* tetragonal PbSc2HfO6 (lead scandium hafnium oxide) in P4/mmm: SevenNet-0 (machine-learned potential) (remark: without LO-TO splitting) highest zone-center phonon frequency 849 cm⁻¹
* trigonal ZnSiPAs in P3m1: PBEsol bulk modulus 74 GPa
* rhombohedral LiAu3O2 (lithium gold oxide) in R-3m: SevenNet-l3i5 (machine-learned potential) (remark: without LO-TO splitting) highest zone-center phonon frequency 658 cm⁻¹
* trigonal Sn4S3Se5 in P3m1: r²SCAN (remark: doubtful: it includes the strain energy of another functional's geometry) formation energy -0.11 eV per atom
* trigonal Sn2Mo2SSe7 in P3m1, +0.8% biaxial strain in the (11-20) plane: rev-vdW-DF2 calculated band gap 0.00 eV
* hexagonal MoRu intermetallic in P-6m2, at 5 GPa: rSCAN calculated band gap 0.00 eV [measured: Mo0.5Ru0.5 (alloy) at ambient pressure: band gap = 0 eV (a metal, no gap)]
* rhombohedral Ag in R-3m: LDA volume 16.0 Å³ per atom [measured: Ag (Fm-3m): volume = 17.05 Å³/atom (293 K, diffraction)]
* CdSnO3 in Cm, +2% biaxial strain in the (100) plane, other dimensions held: PBE mean distance to the nearest neighbour 2.141 Å, shortest distance from Cd to its first shell of neighbours 2.272 Å, longest distance from Cd to its first shell of neighbours 2.341 Å
* orthorhombic W2CuPt intermetallic in Pmm2: PBEsol volume 14.4 Å³ per atom
* rhombohedral LiF2H in R-3m, -2% biaxial strain in the (0001) plane: PBE lattice constant a 2.970 Å, lattice constant c 13.33 Å, density 2.248 g/cm³, mean distance to the nearest neighbour 1.366 Å, shortest distance from Li to its first shell of neighbours 2.023 Å, longest distance from Li to its first shell of neighbours 2.023 Å [measured: unstrained LiF2H (CsCl2I type, R-3m): a = 3.003, c = 13.186 Å; unstrained LiF2H (R-3m): density = 2.22 g/cm³]
* ZnWO4 in P2/c, +1% biaxial strain in the (001) plane, other dimensions held: HSE06@PBE calculated smallest direct gap 4.688 eV
* MgO in Fm-3m, at 20 GPa: PBE static dielectric constant 8.2 [measured: MgO (periclase, Fm-3m) at ambient pressure: static permittivity = 9.8]
* monoclinic NaOH, +1.5% uniaxial strain along [010]: PBEsol lattice constant a 3.403 Å, lattice constant b 3.430 Å, lattice constant c 5.669 Å, density 2.095 g/cm³, mean distance to the nearest neighbour 1.426 Å, shortest distance from Na to its first shell of neighbours 2.309 Å [measured: unstrained NaOH (Cmcm): density = 2.03 g/cm³]
* rhombohedral Ge2BiSbTe5 in R3m: PBE0 (remark: doubtful: the step to a band edge, which was taken from another method's bands, may not hold here) calculated band gap 0.86 eV
* InSb3S6 in R3m: PBE+D3(BJ) hole mass (harmonic mean over directions) 0.708 m_e
* Sr2RuNbO6 in I4/m: LDA density of states within about 0.2 eV of the Fermi level 0.406 states/eV per atom, spin polarisation near the Fermi level -48.94 %, largest spin moment on one atom 0.468 μB
* tetragonal MnFePt2 intermetallic in I-4m2, -1.5% uniaxial strain along [001]: r2SCAN+rVV10 density of states within about 0.2 eV of the Fermi level 0.505 states/eV per atom, mean Fermi velocity 4.299 10⁵ m/s, spin polarisation near the Fermi level 42.65 %, largest spin moment on one atom 3.905 μB
* tetragonal Cd3S2Se in I4/mmm: LDA volume 20.3 Å³ per atom
* Sr2Cr2O5 in Pbam: PBE+U formation energy -2.65 eV per atom
* GeSnSi2O8 in P3: RPBE calculated band gap 2.89 eV
* trigonal Ga2AlN3 (gallium aluminum nitride) in P3m1, P3m1 order with 17% unlike pairs: PET-OMat-S+D3(BJ) (machine-learned potential) formation energy -0.92 eV per atom
* ZrNiSn half-Heusler, +1% biaxial strain in the (001) plane: PET-MAD-S 1.6 (machine-learned potential) energy relative to the unstrained cell 2.929 meV/atom, mean in-plane stress, positive in tension 2.457 GPa
* rhombohedral SnSi5C6 in R3: PET-OMat-S (machine-learned potential) (remark: without LO-TO splitting) highest zone-center phonon frequency 837 cm⁻¹
* HgZn3S4 in Pm, at 4.5 GPa: HSE06@PBE calculated smallest direct gap 2.422 eV